Task: estimate the PET-OMAD-S (machine-learned potential) result for LaPd2Pb (P4/mmm).
Answer: mean atomic volume 21.7 Å³ per atom

Q: What does r²SCAN give for CsCl-type PtSc?
A: The formation enthalpy is -1.32 eV atom⁻¹.
Experimentally, it has a formation enthalpy of -209.6 kJ/mol.

Task: estimate the r²SCAN result for defect chalcopyrite Ga2ZnTe4.
Answer: directional harmonic mean hole mass ⟨1/mh*⟩⁻¹ 0.233 m0

Q: What does r²SCAN give for hcp La (P63/mmc) (at 2 GPa)?
A: The length of lattice vector a is 3.721 angstrom, the c-axis lattice parameter is 5.867 angstrom, the crystallographic density Dx is 6.556 g/cm3, the mean nearest-neighbor separation is 3.636 angstrom, the shortest bond length from La to its first coordination sphere is 3.636 angstrom and the first-shell La bond distance (max.) is 3.721 angstrom.
Experiment gives La (hexagonal, P63/mmc) at ambient pressure a density of 6.15 g/cm³.

Q: What does GGA-PBEsol give for epsilon-TiH2 (under 7.5 GPa pressure)?
A: The volumetric change is -4.506 %.

Task: estimate the PET-OMAD-S (machine-learned potential) result for rhombohedral RhAl (R-3m, rhombohedral).
Answer: bulk modulus K 190 GPa

Task: estimate the r²SCAN result for hexagonal MoReTaP3 (P-6, hexagonal).
Answer: resistivity ρ at 300 K 40.5 uOhm cm

Q: What does GGA-PBE give for monoclinic Pd2Rb3CsC4 (Cm, monoclinic) (remark: doubtful)?
A: The directional harmonic mean hole mass ⟨1/mh*⟩⁻¹ is 0.541 m0.